compound & space group & case & functional & remark & result & experiment \\
\hline
ordered GaSb0.75As0.25 & I-42m & - & r2SCAN+rVV10 and r2SCAN & - & mean electronic permittivity 14.54 & GaSb0.75As0.25 (alloy): electronic permittivity 12.1 (film, 77 K, spectral thermal emittance) \\
manganese orthoborate & Pnnm & - & PBEsol+U & - & electronic permittivity 3.66; ionic permittivity 7.05; refractive index 1.91; birefringence 0.034; reflectance below the gap 0.098; electronic polarisability 12.9 Å³ per formula unit & refractive index 1.792 (at 589 nm, least principal value) \\
ZrMgSr2S5 & Cmc21 & - & r²SCAN & - & spontaneous polarisation 34.0 μC/cm²; switching barrier upper bound 32.8 meV/atom; polar well depth upper bound 31.7 meV/atom; ideal switching field upper bound 30.7 MV/cm; non-polar reference's energy above the crystal 31.7 meV/atom & - \\
PtYGe2 & Immm & - & r2SCAN with spin–orbit coupling & The undoped crystal's own electrons and holes change the coefficient by 10 μV/K or more up to 10²¹ per cm³ at 300 K, up to 10²¹ at 600 K and up to 10²¹ at 900 K, and the second set's often at heavier doping and lower temperature too. Those values hang on the overlap, and on giving electrons and holes the same relaxation time. HSE06 gives these bands no gap & undoped conductivity over relaxation time (300 K) 200 ×10¹⁸ per Ω m s; undoped conductivity over relaxation time (600 K) 200 ×10¹⁸ per Ω m s; undoped conductivity over relaxation time (900 K) 200 ×10¹⁸ per Ω m s & - \\
MgIn2B2O6 & P-1 & at 300 K & r²SCAN & - & median free path (heat carriers) 20 nm; median speed (heat carriers) 2.5 km/s; median lifetime (heat carriers) 7.2 ps & - \\
Gd3ONSe2 & C2/m & at 300 K & r²SCAN & - & lattice thermal conductivity (a) 3.3 W/(m K); lattice thermal conductivity (b) 5.8 W/(m K); lattice thermal conductivity (c) 3.0 W/(m K) & - \\
Sr4SnS5 & I4 & electrons & HSE06 with spin–orbit coupling & - & Seebeck coefficient at 900 K (doping 1e+18 per cm³) -699 μV/K; Seebeck coefficient at 900 K (doping 1e+19 per cm³) -501 μV/K; Seebeck coefficient at 900 K (doping 1e+20 per cm³) -308 μV/K; Seebeck coefficient at 900 K (doping 1e+21 per cm³) -127 μV/K & - \\
Ga4BaO7 & P63/m & - & r²SCAN & - & electronic permittivity 3.53; ionic permittivity 7.23; refractive index 1.88; birefringence 0.004; reflectance below the gap 0.093; electronic polarisability 16.7 Å³ per formula unit & - \\